Computed values

| formula | symmetry | case | theory | result | measured |
|---|---|---|---|---|---|
| BiSb₃Se₃Te₃ | Pm | - | PBE+D3(BJ) | a 7.224 Å; unit cell dimension b 4.177 Å; c-axis length 9.997 Å | - |
| Ga5PAs4 | R3m | Fe substituting for Ga (site 3 of 5), 1 in 15 | DFT (PBE) | a 4.016 Å; c-axis length 49.32 Å; average of the 4 shortest interatomic distances from the doping site 2.374 Å; atomic volume change ΔΩ/Ω_0 -0.619 % | - |
| GeSSe | P3m1 | - | PBE+D3(BJ) | a 3.509 Å; c-axis length 5.823 Å; ρ 4.912 g/cm³; average nearest-neighbor distance 2.479 Å; average layer-to-layer distance 5.823 Å | GeSSe (α): density = 4 g/cm³ |
| CSi₇ | Pmm2 | Al on the C site (Al_C), 1 in 4 | DFT (r2SCAN) | a 3.704 Å; unit cell dimension b 7.451 Å; c-axis length 5.228 Å; average of the 4 shortest interatomic distances from the doping site 2.433 Å; atomic volume change ΔΩ/Ω_0 4.304 % | - |
| Fe3PtPdNi | Amm2 | - | DFT (PBEsol) | a 3.686 Å; unit cell dimension b 3.698 Å; c-axis length 10.99 Å; ρ 11.70 g/cm³; average nearest-neighbor distance 2.556 Å; minimum interatomic distance 2.551 Å | - |
| RuCoAl4 | R-3m | - | DFT (PBEsol) | a 4.036 Å; c-axis length 19.83 Å; ρ 4.771 g/cm³; average nearest-neighbor distance 2.438 Å; minimum interatomic distance 2.409 Å | - |
| Al₄N₃P | P3m1 | - | DFT (PBEsol) | a 3.266 Å; c-axis length 10.81 Å | - |
| NiFe | R-3m | - | DFT (PBEsol) | a 2.469 Å; c-axis length 12.21 Å; ρ 8.855 g/cm³; average nearest-neighbor distance 2.469 Å; minimum interatomic distance 2.469 Å | NiFe (tetrataenite, P4/mmm): density = 8.275 g/cm³ (calculated from cell) |
| half-Heusler ZrCoBi | - | - | DFT (PBE) | a 6.223 Å; ρ 9.897 g/cm³; average nearest-neighbor distance 2.695 Å; mean bond length at the Bi site for 4-fold coordination 2.695 Å | a = 6.174 Å (polycrystal, X-ray diffraction) |
| SiGe | Cm | - | DFT (PBEsol) | a 20.41 Å; unit cell dimension b 3.932 Å; c-axis length 5.554 Å; conventional unit cell angle β 105.7 ° | - |
| InGaPAs | P3m1 | Si on the P site (Si_P) (next to 3 Ga and 1 In), 25% Si | DFT (PBE) | a 4.100 Å; c-axis length 13.87 Å; average of the 4 shortest interatomic distances from the doping site 2.520 Å; atomic volume change ΔΩ/Ω_0 0.397 % | - |
| TiMo | Cmmm | - | DFT (PBEsol) | a 3.133 Å; unit cell dimension b 4.625 Å; c-axis length 4.246 Å; ρ 7.763 g/cm³; average nearest-neighbor distance 2.639 Å; minimum interatomic distance 2.639 Å | - |
| InAs | R-3m | Sn on the In site (Sn_In), under +0.8% of biaxial strain in the (111) plane, 12.5% Sn | DFT (PBEsol) | a 4.030 Å; c-axis length 9.724 Å; average of the 6 shortest interatomic distances from the doping site 2.835 Å; atomic volume change ΔΩ/Ω_0 0.183 % | - |
| AlB3N4 | Pm | - | DFT (PBEsol) | a 4.442 Å; unit cell dimension b 2.625 Å; c-axis length 5.194 Å; ρ 3.186 g/cm³; average nearest-neighbor distance 1.541 Å; mean bond length at the Al site for 4-fold coordination 1.856 Å | - |
| W₂MoReSe₈ | Pmm2 | As on the Se site (As_Se) (site 1 of 4), 1 in 16 | r2SCAN+D3(BJ) | a 3.318 Å; unit cell dimension b 12.73 Å; c-axis length 5.721 Å; average of the 3 shortest interatomic distances from the doping site 2.540 Å; atomic volume change ΔΩ/Ω_0 -1.559 % | - |
| Cu₂BrI | P3m1 | - | DFT (PBEsol) | a 4.078 Å; c-axis length 6.680 Å; ρ 5.764 g/cm³; average nearest-neighbor distance 2.464 Å; mean bond length at the Br site for 4-fold coordination 2.461 Å | - |
| PtPdSi2 | Pmn21 | - | DFT (PBE) | a 3.579 Å; unit cell dimension b 5.620 Å; c-axis length 6.049 Å; ρ 9.761 g/cm³; average nearest-neighbor distance 2.443 Å; minimum interatomic distance 2.433 Å | - |
| In₃GaSe₄ | Pm | - | PBE+D3(BJ) | a 6.882 Å; unit cell dimension b 3.964 Å; c-axis length 8.521 Å; ρ 5.413 g/cm³; average nearest-neighbor distance 2.586 Å; conventional unit cell angle β 105.6 ° | - |
| rock salt PbTe | - | - | DFT (r2SCAN) | a 6.537 Å | a = 6.45 Å (286 K) |
| InAlSb₂ | R3m | Pb on the In site (Pb_In), 1 in 7 | DFT (PBE) | a 4.556 Å; c-axis length 22.53 Å; average of the 4 shortest interatomic distances from the doping site 2.962 Å; atomic volume change ΔΩ/Ω_0 1.799 % | - |
| BC₁₅ | - | two-dimensional structure, close pair | DFT (PBEsol) | a 9.944 Å; geometric thickness (center to center of the outermost atoms) 0.000 Å; minimum distance between the two boron atoms 1.576 Å | - |
| Ti4Si3Ge | Cmmm | Sc substituting for Ti (site 1 of 2), 6.25% Sc | DFT (LDA) | a 7.274 Å; unit cell dimension b 8.309 Å; c-axis length 3.764 Å; average of the 12 shortest interatomic distances from the doping site 2.772 Å; atomic volume change ΔΩ/Ω_0 0.705 % | - |
| Ga₂AlP₂Sb | P3m1 | Sn on the P site (Sn_P) (next to 1 Al and 3 Ga), 1 in 8 | DFT (PBE) | a 4.082 Å; c-axis length 10.19 Å; average of the 4 shortest interatomic distances from the doping site 2.592 Å; atomic volume change ΔΩ/Ω_0 2.562 % | - |
| W₂Se₃Te | P3m1 | vanadium on the W site (next to 3 Se and 3 Te), 1 in 8 | rev-vdW-DF2 | a 3.367 Å; c-axis length 13.24 Å; average of the 6 shortest interatomic distances from the doping site 2.583 Å; atomic volume change ΔΩ/Ω_0 -0.366 % | - |